Simulation summary

With DFT-HSE06, we obtain for V₂PdS₆ (C2/m, No. 12) a calculated band gap Eg of 0.00 eV.

With DFT-HSE06, we obtain for Sr4GeSb (C2/c) a calculated band gap Eg of 0.00 eV.

Calculations on W₂AcCsO₇ (P4/mmm, No. 123) with DFT-HSE06 yield a calculated band gap Eg of 1.60 eV.

Calculations on PrOI (P4/nmm) with DFT-HSE06 (remark: 4f levels left out) yield a calculated band gap Eg of 4.69 eV.

With r2SCAN+rVV10, we obtain for C₁₆H₁₀BrNO₃ (P-1, No. 2) a calculated band gap Eg of 2.04 eV.

With DFT-HSE06, we obtain for ZrS (P4/nmm, No. 129) a calculated band gap Eg of 0.00 eV. Measurements on ZrS (NaCl type, Fm-3m) find a band gap of 0 eV (a metal, no gap).

With DFT-HSE06, we obtain for SrMnP₂O₈ (P-3, No. 147) a calculated band gap Eg of 3.49 eV.

With DFT-HSE06, we obtain for Gd2ZnTiO6 (P21/c) a calculated band gap Eg of 4.80 eV. Experiment gives it a band gap of 3.8 eV (powder, diffuse reflectance).

Calculations on Mg₂BaRb₃Cl₉ (P-3m1, No. 164) with DFT-HSE06 yield a calculated band gap Eg of 5.96 eV.

Calculations on KPuO(PO4) (C2/c) with r2SCAN+U yield a calculated band gap Eg of 1.43 eV.

With DFT-HSE06, we obtain for Fr2RbEuCl6 (R-3m) a calculated band gap Eg of 2.75 eV.

With r2SCAN+U+rVV10, we obtain for CoTlCsCl₆ (C2, No. 5) a calculated band gap Eg of 2.62 eV.

Calculations on NbY₆O₁₂ (R-3, No. 148) with DFT-r2SCAN yield a calculated band gap Eg of 0.65 eV.

Calculations on ScY₂Tl₃Te₆ (C2/m, No. 12) with DFT-HSE06 yield a calculated band gap Eg of 0.84 eV.

With r2SCAN+rVV10, we obtain for ZnScInTe3 (Cmcm) a calculated band gap Eg of 0.79 eV.

With DFT-HSE06, we obtain for ZrY₃Cs₃Se₈ (R-3m, No. 166) a calculated band gap Eg of 2.17 eV.